First-principles data

SevenNet-0 (machine-learned potential) predicts that Si₄TaTi₂V (Pmm2) (remark: doubtful: it relaxed to a cell whose proportions differ from the given one's by over 8%; without LO-TO splitting) has a highest-frequency Γ mode without LO–TO splitting of 421 cm-1.
SevenNet-l3i5+D3(BJ) (machine-learned potential) predicts that ordered In₀.₂Ga₀.₆Al₀.₂N (Cm) has an arithmetic mean of the Voigt and Reuss shear moduli of 81.90 GPa and a Hill-averaged Young's modulus of 211.1 GPa.
PBE0@PBE gives MgO₄Sn₃ (Cm) (ε = +2.4% along [001], all other strain components zero) a calculated band gap of 2.57 eV.
DFT-PBE gives ordered Hf₀.₂₅Zr₀.₇₅S₂ (Amm2) a harmonic average of the effective mass of holes over crystal directions of 0.383 m_0.
PBE0@PBE predicts that H₈InN₄Rb (P4/n) (-0.75% biaxial strain parallel to (001)) has a calculated band gap of 4.59 eV.
DFT-PBEsol predicts that NiAs-type scandium monotelluride (P6₃/mmc) (+2% biaxial strain parallel to (0001)) has a V/N of 25.0 Å³/atom.
DFT-PBE gives As₄La₂Mn₇ (Pmn2₁) a lattice constant a of 3.869 Å, a b-axis lattice constant of 9.968 Å and a unit cell dimension c of 11.25 Å.
SevenNet-0+D3(BJ) (machine-learned potential) predicts that LuRbSe₂ (R3̄m) (uniaxial strain ε = -1.5% along [0001]) has a softest optical mode frequency at q = 0 (negative if unstable) of 68.17 cm-1.
SevenNet-0+D3(BJ) (machine-learned potential) predicts that ordered InGa₀.₅Al₀.₅O₃ (P6̄m2) has an arithmetic mean of the Voigt and Reuss shear moduli of 70.95 GPa, a Hill-averaged Young's modulus of 188.3 GPa, a C11 of 262.9 GPa, a C12 of 149.1 GPa, a C13 of 133.8 GPa and a C33 of 276.8 GPa.
DFT-PBE predicts that a sheet of SnS has a calculated band gap of 1.48 eV.
DFT-PBEsol predicts that high quartz (silica) (uniaxial strain ε = +0.75% along [11̄00]) has an average electron effective mass of 0.52 m_0. In the lab, SiO2 (amorphous) shows an electron mass of 0.5 m_e (film, tunnelling effective mass, thermally grown thin oxide, Fowler-Nordheim tunnelling).
SevenNet-0 (machine-learned potential) predicts that CuGeO₄Zn₂ (R3m) has an arithmetic mean of the Voigt and Reuss shear moduli of 19.48 GPa, a Hill-averaged Young's modulus of 54.96 GPa, a Poisson's ratio (Hill) of 0.411, a polycrystalline longitudinal sound velocity of 4.844 km s⁻¹, a S-wave velocity of the polycrystalline material of 1.882 km s⁻¹ and a Debye temperature from elastic constants of 273.8 K.
DFT-r2SCAN predicts that Au₂O₄Sr (I4₁/a) has a calculated band gap of 1.88 eV.
DFT-PBE gives F₂LuN₂Sb (P4̄m2) (remark: doubtful) a harmonic average of the effective mass of holes over crystal directions of 2.521 m_0.
DFT-PBE gives ClIn₂P (P6̄m2) (remark: doubtful) an average electron effective mass of 0.65 m_0.
PET-OMAD-S (machine-learned potential) gives HfO₄Sn (Cmmm) (lattice fixed to that of HfGeO₄) (remark: without LO-TO splitting) a highest-frequency Γ mode without LO–TO splitting of 911 cm-1.
DFT-PBE gives hcp yttrium (P6₃/mmc) a N(E) within ~0.2 eV of E_F of 1.985 states/eV per atom, an orientationally averaged unscreened plasma frequency of 3.960 eV, a ħω_p,ab of 3.312 eV, a c-axis Drude plasma frequency of 5.010 eV, a ρ_0λ averaged over transport directions of 10.31 10⁻¹⁶ Ω m² and a ρ_0λ within the basal plane of 15.02 10⁻¹⁶ Ω m².
rigid-ion Morse (force field) gives cuprous oxide (Pn3̄m) (uniaxial strain ε = +1% along [111]) a softest optical mode frequency at q = 0 (negative if unstable) of -30.32 cm-1.
DFT-PBE predicts that ordered Sn₀.₅Ge₀.₂₅Si₀.₂₅O₂ (C2) (under biaxial strain of -1.5% in the (001) plane, other dimensions fixed) has an average electron effective mass of 0.47 m_0.
SevenNet-l3i5 (machine-learned potential) predicts that ordered Ge₀.₈₇₅Sn₀.₁₂₅ (P3m1) (+1.5% biaxial strain parallel to (0001)) has a total energy per atom referenced to zero strain of 3.097 meV per atom and an average in-plane stress (σ_xx + σ_yy)/2 (tensile > 0) of 1.286 GPa.
DFT-r2SCAN gives NbO₈Ti₂W (Cm) a shortest Ti–neighbor distance in the first coordination shell of 1.740 Å and a longest Ti–neighbour distance in the first coordination sphere of 2.183 Å.
DFT-PBEsol predicts that CuInO₆Sn₂ (Pmm2) (uniaxial strain ε = -1.2% along [001]) has a lattice constant a of 3.437 Å, a b-axis lattice constant of 7.927 Å, a unit cell dimension c of 5.043 Å, a density ρ of 6.186 g cm⁻³, a mean nearest-neighbour (NN) spacing of 2.001 Å and a shortest Sn–neighbor distance in the first coordination shell of 1.953 Å.
DFT-PBE predicts that ordered Co₂Si₀.₇₅Ge₀.₂₅ (Pm) (+1% biaxial strain parallel to (001)) has a longest Ge–neighbour distance in the first coordination sphere of 2.640 Å and a strain along the (001) plane normal of -0.827 %.
PET-MAD-S 1.6+D3(BJ) (machine-learned potential) gives clinoenstatite-type magnesium metagermanate (pressurized to 1.5 GPa) a V/N of 10.6 Å³/atom. In the lab, MgGeO3 (C2/c) at ambient pressure shows a volume of 10.88 Å³/atom (293 K, diffraction).
DFT-PBEsol predicts that ordered Ta₀.₅Nb₀.₅P₂ (Cm) (uniaxial strain ε = +1.2% along [100]) has a lattice constant a of 8.931 Å, a b-axis lattice constant of 3.242 Å, a unit cell dimension c of 7.478 Å, a density ρ of 7.005 g cm⁻³, a mean nearest-neighbour (NN) spacing of 2.457 Å and a shortest Nb–neighbor distance in the first coordination shell of 2.556 Å.
MACE-MPA-0 (machine-learned potential) gives Mg₃STe₂ (P3̄m1) a C44 of 29.38 GPa.
DFT (LDA) gives Hf4Ti3N7 (C2/m) (+2% uniaxial strain along [010]) a calculated band gap of 0.00 eV.
DFT-r2SCAN predicts that Tl2SrPbI6 (C2/m) has a shortest I–neighbor distance in the first coordination shell of 3.221 Å and a longest I–neighbour distance in the first coordination sphere of 3.681 Å.
DFT-HSE06 predicts that a sheet of titanium dibromide (ε = +2.4% along the shortest lattice translation, zero transverse strain) has a calculated min. direct gap of 0.746 eV.
DFT-PBEsol gives GaAl3N4 (P-43m) (+1.6% biaxial strain in the (001) plane) a V/N of 10.8 Å³/atom.
DFT-PBEsol gives Ge₃Ir₃PdSi (Pm) (lattice fixed to that of PdNi₃SiGe₃) a N(E) within ~0.2 eV of E_F of 0.292 states/eV per atom.
PET-OMat-S (machine-learned potential) predicts that K₄P₂Sn (R3̄m) has an arithmetic mean of the Voigt and Reuss shear moduli of 7.38 GPa, a Hill-averaged Young's modulus of 18.58 GPa, a C11 of 25.35 GPa, a C12 of 8.96 GPa, a C13 of 7.13 GPa and a C33 of 19.61 GPa.